{"compound": "cubic perovskite SrSiO3", "system": "platinum atom occupying a silicon lattice site, 1 of 8 replaced", "method": "DFT-PBEsol", "substitution energy [eV]": 7.59}
{"compound": "Zr-Rh-Al compound ZrRh5Al4", "space_group": "#123", "method": "DFT-PBEsol", "bulk elastic modulus [GPa]": 205}
{"compound": "Ca-Pt-In-Ga compound Ca2Pt3InGa4", "space_group": "#21", "system": "zinc atom occupying a gallium lattice site (site 1 of 3), 1 of 12 replaced", "method": "DFT-PBEsol", "substitution energy [eV]": 0.43}
{"compound": "Hf2PdCu2", "space_group": "P4/mbm", "system": "(101) surface, 12.3 Å film", "method": "HISS", "calculated E_g [eV]": 0.00}
{"compound": "(100)-oriented HfGeO4 surface", "space_group": "#125", "system": "12.7 Å thick film", "method": "DFT (LDA)", "E_vac − E_CBM [eV]": 4.23}
{"compound": "Hf2Ta2CN3", "space_group": "P-3m1", "system": "(11-20) surface, 7.7 Å film", "method": "hybrid DFT (HSE06)", "remark": "doubtful: it includes the strain energy of another functional's geometry", "surface energy γ [J/m^2]": 2.88}
{"compound": "CdZrF6 (cadmium zirconium fluoride)", "space_group": "#225", "system": "(001) surface plane, 8.4 Å thick film", "method": "hybrid DFT (HSE06)", "surface energy γ [J/m^2]": 0.25}
{"compound": "wolframite-type MgMoO4", "system": "phosphorus atom occupying an oxygen lattice site (next to 1 Mg and 2 Mo), x_P = 12.5%", "method": "DFT (r2SCAN)", "lattice parameter a [angstrom]": 4.612, "lattice parameter b [angstrom]": 6.057, "c-axis lattice parameter [angstrom]": 5.235, "⟨d_NN⟩ (dopant site, 3-fold coordination) [angstrom]": 2.223, "volume change per atom [%]": 10.81}
{"compound": "Cs2TeCl4I2", "space_group": "I4/mmm", "system": "neutral I-on-Te antisite, 36-atom cell, from the pure elements", "method": "hybrid DFT (HSE06)", "energy of formation [eV]": 2.97}
{"compound": "Ca3CuIn3Si2 (calcium copper indium silicide)", "space_group": "#189", "system": "(10-10) surface plane, 6.2 Å thick film", "method": "HSE03", "calculated E_g [eV]": 0.00}
{"compound": "Pb2OF2", "space_group": "#137", "method": "DFT (r2SCAN)", "atomic volume [Å^3/atom]": 19.2, "experiment": "volume = 19.02 Å³/atom (diffraction)"}
{"compound": "A15 Ta3Sn", "system": "lead atom occupying a tantalum lattice site, 1 of 24 replaced", "method": "hybrid DFT (HSE06)", "remark": "doubtful: it includes the strain energy of another functional's geometry", "substitution energy [eV]": 1.49}
{"compound": "Fe-Ga compound FeGa3", "space_group": "#136", "system": "indium atom occupying a gallium lattice site (3-fold site), 1 of 24 replaced", "method": "DFT (r2SCAN)", "substitution energy [eV]": 0.54}
{"compound": "Rh-Pd-In compound RhPd2In4", "space_group": "#139", "system": "neutral antisite palladium on the rhodium sublattice, 28-site supercell", "method": "hybrid DFT (HSE06)", "density of states N(E) averaged over approximately E_F ± 0.4 eV [states/eV per atom]": 0.352}
{"compound": "V-Ru compound V2Ru", "space_group": "#63", "method": "MACE-MPA-0 (machine-learned potential)", "atomic volume [Å^3/atom]": 13.5}
{"compound": "RbLi2F3 (rubidium lithium fluoride)", "space_group": "#139", "method": "WC", "orientationally averaged effective hole mass (harmonic average) [m_e]": 2.241, "single-crystal elastic constant C11 [GPa]": 62.01, "single-crystal elastic constant C12 [GPa]": 79.32, "single-crystal elastic constant C13 [GPa]": 9.84, "single-crystal elastic constant C33 [GPa]": 78.76}
{"compound": "Sr-Pt-Ga compound SrPtGa3", "space_group": "#63", "system": "(100) surface plane, 6.3 Å thick film", "method": "DFT-PBEsol", "calculated E_g [eV]": 0.00}
{"compound": "TiIr3", "space_group": "P63/mmc", "method": "PET-MAD-S 1.6 (machine-learned potential)", "atomic volume [Å^3/atom]": 14.3, "experiment": "TiIr3 (Pm-3m): volume = 14.36 Å³/atom (diffraction)"}
{"compound": "AgIn5Te8 (silver indium telluride)", "space_group": "#111", "system": "arsenic atom occupying a tellurium lattice site (next to 3 In), 1 of 16 replaced", "method": "r2SCAN+D3(BJ)", "total magnetization of the cell [Bohr magnetons]": 0.982, "maximum local spin moment [Bohr magnetons]": 0.095}
{"compound": "Co3NiCu3", "space_group": "Imm2", "system": "(010) surface, 7.0 Å film", "method": "DFT (r2SCAN)", "work function φ [eV]": 4.48}
{"compound": "V-Ni-Ga compound VNiGa", "space_group": "#107", "system": "neutral antisite nickel on the vanadium sublattice, 27-site supercell", "method": "r2SCAN+rVV10", "density of states N(E) averaged over approximately E_F ± 0.4 eV [states/eV per atom]": 0.757}
{"compound": "Ga2SiO5", "space_group": "#63", "system": "nickel atom occupying a gallium lattice site, x_Ni = 25%", "method": "DFT (r2SCAN)", "lattice parameter a [angstrom]": 3.579, "lattice parameter b [angstrom]": 9.595, "c-axis lattice parameter [angstrom]": 9.227, "⟨d_NN⟩ (dopant site, 6-fold coordination) [angstrom]": 1.978, "volume change per atom [%]": -1.075}
{"compound": "orthorhombic MnAl6", "system": "lithium atom occupying a manganese lattice site, 1 of 4 replaced", "method": "DFT (r2SCAN)", "lattice parameter a [angstrom]": 7.482, "lattice parameter b [angstrom]": 6.513, "c-axis lattice parameter [angstrom]": 8.724, "⟨d_NN⟩ (dopant site, 10-fold coordination) [angstrom]": 2.616, "volume change per atom [%]": 1.620}
{"compound": "YSi2TaO8", "space_group": "#119", "method": "DFT-PBEsol", "⟨ε_∞⟩": 4.191, "mean long-wavelength refractive index": 2.047, "birefringence n_∥ − n_⊥ relative to the optic axis": 0.082}